At the PBEsol level, tetragonal ScHfZnGa3Al10 (space group P4mm) shows an energy of formation of -0.19 eV per atom.
According to r2SCAN, CuAlSi (space group P63/mmc) has an energy of formation of 0.22 eV per atom.
According to r2SCAN, orthorhombic TaNiGa (space group Cmcm) has an energy of formation of -0.39 eV per atom.
According to r2SCAN+rVV10, cubic Sr2BiI (space group Fd-3m) has an energy of formation of -1.47 eV per atom.
At the r2SCAN level, Sr2Bi2ZnTi3O12 (space group Pc) shows an energy of formation of -2.69 eV per atom.
According to r2SCAN+rVV10, cubic Ac3S4 (space group I-43d) has an energy of formation of -2.47 eV per atom.
At the r2SCAN level, trigonal ScAsS (space group P3m1) shows an energy of formation of -1.47 eV per atom.
According to r2SCAN+rVV10, monoclinic As2Se3 (space group P21) has an energy of formation of -0.12 eV per atom. In the lab, As2Se3 (P21/c) shows a formation enthalpy of -85.9 kJ/mol (at 298 K, by fluorine combustion calorimetry).
At the HSE06 level, tetragonal NaCuTe (space group P4/nmm) shows an energy of formation of -0.66 eV per atom.
According to r2SCAN, rhombohedral GaGeSiP (space group R3m) has an energy of formation of -0.24 eV per atom.
At the r2SCAN level, tetragonal Be2NiO3 (space group P-4m2) shows an energy of formation of -2.32 eV per atom.
At the optB86b-vdW level, trigonal In2Te3 (space group P-3m1) shows an energy of formation of -0.23 eV per atom. Measurements on In2Te3 (F-43m) find a formation enthalpy of -191.7 kJ/mol.
According to r2SCAN, monoclinic YCo3O6 (space group P21/c) has an energy of formation of -1.96 eV per atom.
According to HSE06+D3, Rb2Na2Sn2Sb2BrCl (space group P-3m1) has an energy of formation of -0.99 eV per atom.
According to r2SCAN, orthorhombic Sc5As4S (space group Immm) has an energy of formation of -1.72 eV per atom.
At the r2SCAN level, orthorhombic BeSi2O5 (space group Ccc2) shows an energy of formation of -2.99 eV per atom.
At the r2SCAN level, orthorhombic BaCaMgWN4 (space group Pca21) shows an energy of formation of -1.13 eV per atom.
According to r2SCAN, cubic ordered Sr0.25Ca0.75Cl2 (space group Pm-3m) has an energy of formation of -2.73 eV per atom.
According to r2SCAN, tetragonal Ti4WSiB2 (space group I4/mcm) has an energy of formation of -0.72 eV per atom.
At the r2SCAN level, monoclinic Al3Ti4Ta2NbO20 (space group C2/m) shows an energy of formation of -3.22 eV per atom.
At the r2SCAN level, cubic GdAl2 (space group Fd-3m) shows an energy of formation of -0.57 eV per atom.
At the r2SCAN+U level, Cu3Nb2O8 (space group P-1) shows an energy of formation of -1.98 eV per atom.
According to r2SCAN, rocksalt ScS (space group Fm-3m) has an energy of formation of -2.11 eV per atom. In the lab, it shows a formation enthalpy of -413 kJ/mol (NaCl type, 298 K).
At the HSE06 level, rocksalt MgO shows an energy of formation of -2.80 eV per atom. In the lab, it shows a formation enthalpy of -600 kJ/mol, or -3.11 eV/atom (powder, tabulated experimental enthalpy).
At the r2SCAN level, CaY2S3 (space group P-3m1) shows an energy of formation of -2.33 eV per atom.
According to HSE06, rhombohedral Sr4Mg2B3C9O15N9 (space group R3) has an energy of formation of -1.61 eV per atom.
According to r2SCAN, PtAu3 (space group I4/mmm) has an energy of formation of 0.03 eV per atom.
At the r2SCAN level, monoclinic MgHf2CoNi2Sb3 (space group Cm) shows an energy of formation of -0.65 eV per atom.
At the r2SCAN level, orthorhombic Cu2In6O5Br5 (space group Cmcm) shows an energy of formation of -1.18 eV per atom.
At the r2SCAN level, hexagonal KSnBi (space group P63mc) shows an energy of formation of -0.35 eV per atom.
At the r2SCAN level, MgGa12O19 (space group R-3) shows an energy of formation of -2.14 eV per atom.
At the r2SCAN+rVV10 level, MgGa2GeN4 (space group Pmn21) shows an energy of formation of -0.74 eV per atom.